Calculated properties

- GeO4Ti (space group P-421m), +0.8% (001) biaxial strain: PET-OMAD-S (machine-learned potential) ΔE vs. the undeformed cell 1.315 meV per atom, avg. in-plane stress (+ = tension) 2.634 GPa
- ordered Sc0.5Ga0.25Al0.25N (space group R3m), P = 3 GPa: DFT (LDA) electron effective mass 0.35 m_e
- ordered InGa0.5Al0.5O3 (space group Cm), +0.75% uniaxial deformation along [010]: DFT (LDA) electron effective mass 0.24 m_e
- CsCl-type RuSi (space group Pm-3m), -1.5% uniaxial strain along [001]: PET-MAD-S 1.6 (machine-learned potential) ΔE vs. the undeformed cell 3.488 meV per atom, uniaxial normal stress (compression negative) -5.992 GPa
- CoNi2Si6 (space group P-3m1): PET-MAD-S 1.6 (machine-learned potential) volume per atom 12.7 Å³/atom
- S5SeSn3 (space group P3m1), +3% uniaxial deformation along [0001]: r2SCAN+D3(BJ) calculated Eg (direct) 1.645 eV
- Au2CuIn3Sn6 (space group P3m1), -0.8% biaxial strain in the (0001) plane: PET-OMat-S (machine-learned potential) ΔE vs. the undeformed cell 0.445 meV per atom, avg. in-plane stress (+ = tension) -0.333 GPa
- ordered AgIn0.5Ga0.5Te2 (space group Ama2): PBE+D3(BJ) (remark: doubtful: it includes the strain energy of another functional's geometry) E_form -0.14 eV atom⁻¹
- NaBiTe2 (space group R3m): DFT-PBE calculated bandgap 0.89 eV
- InMn6Sb (space group P-6m2), FM spin arrangement: PW91 net magnetic moment μ 1.32 Bohr magnetons per atom
- Cu2NiPtSi4 (space group Pm): PET-OMat-S (machine-learned potential) (remark: without LO-TO splitting) top zone-centre optical mode 372 cm-1
- MoN4Nb3 (space group P-6m2): PET-OMat-S (machine-learned potential) frequency of the lowest Γ-point optical mode (negative values denote imaginary frequencies) 126.7 cm-1
- ordered Cd0.2Zn0.8O (space group Cm), -1.6% (001) biaxial strain: DFT-PBEsol (remark: doubtful: the gap is so narrow that the bands may be inverted) hole effective mass mh* harmonically averaged over directions 0.164 m_e
- CdI2-type hafnium(IV) selenide, +2.4% shear deformation between [11-20] and [0001]: PBE+D3(BJ) (remark: doubtful: the gap is so narrow that the bands may be inverted) electron effective mass 0.39 m_e
- chalcopyrite ZnGeP2 (space group I-42d): DFT-PBE calculated bandgap 1.18 eV; vs measured: band gap 2.2 eV (chalcopyrite, 298 K)
- tetragonal barium metatitanate, +0.8% (110) biaxial strain: DFT (LDA) volume per atom 12.4 Å³/atom; vs measured: unstrained BaTiO3 (P4mm): volume 12.86 Å³/atom (diffraction)